{"formula": "high-temperature hexagonal CsCuCl3", "sg": "P63/mmc", "experiment": "CsCuCl3 (P6122): volume 26.94 Å³/atom (diffraction)", "xc": "DFT-PBE", "atomic volume [Å^3/atom]": 28.2}
{"formula": "B2AsSb", "sg": "P-4m2", "xc": "RPBE+D3", "E_form [eV per atom]": 0.21}
{"formula": "cubic zinc aluminate (ZnAl₂O₄)", "sg": "#227", "case": "on the lattice of ZnGa2O4", "xc": "DFT-PBEsol", "mean nearest-neighbor separation [Å]": 1.978, "mean Al-site bond distance (CN = 6) [Å]": 1.971}
{"formula": "rhombohedral I₄MnPb", "sg": "#166", "xc": "DFT-HSE06", "highest spin magnetic moment among all atomic sites [Bohr magnetons]": 4.538}